Computed values

Task: estimate the PET-MAD-S 1.6 (machine-learned potential) result for orthorhombic GaIn4P4Sb (Imm2).
Answer: average volume per atom 26.2 Å³/atom

Q: What does rVV10 give for Pb2HgO2I2 (C2/m)?
A: The average volume per atom is 26.6 Å³/atom.

Q: What does rev-vdW-DF2 give for orthorhombic LaO4Ta ((100) in-plane biaxial strain of +3%)?
A: The average volume per atom is 14.3 Å³/atom.
In the lab, unstrained LaO4Ta (Cmc21) shows a volume of 13.61 Å³/atom (diffraction).

Q: What does LAK give for hexagonal CGaV2 (P63/mmc)?
A: The average volume per atom is 12.1 Å³/atom.

Q: What does r2SCAN give for trigonal Al2AsSb (P3m1) ((0001) in-plane biaxial strain of +0.5%)?
A: The average volume per atom is 26.3 Å³/atom.

Q: What does vdW-DF3-opt1 give for Se4O9 (R-3) (-2% biaxial strain in the (0001) plane)?
A: The average volume per atom is 12.0 Å³/atom.

Q: What does PBEsol give for cubic Ac4Cl4SSe3 (P-43m)?
A: The average volume per atom is 29.7 Å³/atom.

Q: What does r2SCAN give for orthorhombic BaGa2Se4 (Cccm)?
A: The average volume per atom is 29.4 Å³/atom.

Task: estimate the PBEsol+SOC result for orthorhombic AlAsGa4N4 (Imm2).
Answer: average volume per atom 13.0 Å³/atom

Q: What does HSE06 give for CsRbLi2ZrSe4 (P2)?
A: The average volume per atom is 31.8 Å³/atom.

Q: What does LDA give for monoclinic AsCaI2Mg3P (Pm)?
A: The average volume per atom is 24.5 Å³/atom.

Task: estimate the PBEsol result for rhombohedral Be3MgS2Se2 (R3m).
Answer: average volume per atom 17.4 Å³/atom

Task: estimate the MACE-MPA-0 (machine-learned potential) result for rhombohedral Ba2La4O9Sr (R3).
Answer: average volume per atom 19.6 Å³/atom

Q: What does rev-vdW-DF2 give for LaW2Si2C (P4/mmm)?
A: The average volume per atom is 16.4 Å³/atom.

Q: What does LDA give for LaNi4Ge (Cmmm)?
A: The average volume per atom is 13.8 Å³/atom.

Task: estimate the r2SCAN+SOC result for MnP-type PdSi (Pnma) ((001) in-plane biaxial strain of -1%).
Answer: average volume per atom 14.6 Å³/atom
Experimentally, unstrained PdSi (Pnma) has a volume of 14.51 Å³/atom (diffraction).

Q: What does MACE-MPA-0+D3(BJ) (machine-learned potential) give for triclinic Bi2Cs2O5 (P1)?
A: The average volume per atom is 22.6 Å³/atom.

Q: What does HSE06 give for CdZn2Se3 (P3m1)?
A: The average volume per atom is 25.0 Å³/atom.

Q: What does PBEsol give for triclinic As5Ba4P7 (P1)?
A: The average volume per atom is 25.7 Å³/atom.

Task: estimate the LC-ωPBE result for Li2Pb2S3 (C2/m).
Answer: average volume per atom 22.6 Å³/atom

Task: estimate the PBEsol result for tetragonal AgAsIn2S2 (I-4m2) (under 4 GPa pressure).
Answer: average volume per atom 23.9 Å³/atom

Task: estimate the PET-OMAD-S (machine-learned potential) result for SrPdO3 (C2/m) (+1% biaxial strain in the (010) plane).
Answer: average volume per atom 13.5 Å³/atom

Q: What does vdW-DF-cx give for monoclinic Au2Cl2CsI (P21/m)?
A: The average volume per atom is 29.8 Å³/atom.

Q: What does PBEsol give for Be5Zr (P6/mmm)?
A: The average volume per atom is 10.2 Å³/atom.